Simulation summary

crystal, symmetry, system, theory, remark, result, lab value
Ti3Si, Cmcm, "Al-for-Si substitution, 1 in 8", hybrid DFT (HSE06), -, density of states within about 0.4 eV of the Fermi level 0.589 states/eV per atom, -
BaO4, C2/c, -, DFT (PBEsol), -, bulk modulus 55 GPa, -
Y3PO3, P-1, "neutral O self-interstitial, 28-atom cell, from the pure elements", hybrid DFT (HSE06), doubtful: it includes the strain energy of another functional's geometry, formation energy -2.81 eV, -
PtNi3Si4, P21/m, "(001) surface, 11.3 Å film", DFT (PBEsol), -, density of states within about 0.2 eV of the Fermi level 0.335 states/eV per atom, -
LiBaBi, P63/mmc, "neutral Ba antisite on the Li site, 24-atom cell", DFT (PBEsol), -, mean outward shift of the defect site's first shell of neighbours 0.169 Å; largest shift of a host atom 0.527 Å, -
ilmenite-type CaSnO3, -, "Sc-for-Sn substitution, 25% Sc", DFT (PBEsol), -, calculated widest gap near the Fermi level 3.256 eV; calculated gap between filled and empty levels 0.000 eV, "undoped CaSnO3 (R-3): band gap 4.4 eV (powder, optical absorption)"
Y3CuAl5, -, "(10-10) film, about 12 Å thick (on the ordered crystal's own axes), with Lu for the outermost Y", hybrid DFT (HSE06), -, calculated band gap 0.00 eV, -
V2TiMoS8, Pmm2, -, HISS, -, largest spin moment on one atom 1.358 μB, -
NbVGe2Sb2, P4mm, "neutral Nb monovacancy, 24-atom cell, from the pure elements", rev-vdW-DF2, doubtful: it includes the strain energy of another functional's geometry, formation energy 1.86 eV, -
pyrite PtN2, -, "Pb-for-Pt substitution, 1 in 16", DD-r2SCANH+SOC, -, calculated widest gap near the Fermi level 1.652 eV; calculated gap between filled and empty levels 1.652 eV, -
Pt7Cu2, P-31m, "Ag-for-Cu substitution, 1 in 6", hybrid DFT (HSE06), doubtful: it includes the strain energy of another functional's geometry, substitution energy 0.67 eV, -
Hf2IrSi2, Immm, "(100) surface, 5.6 Å film", DFT (PBEsol), -, work function 4.44 eV, -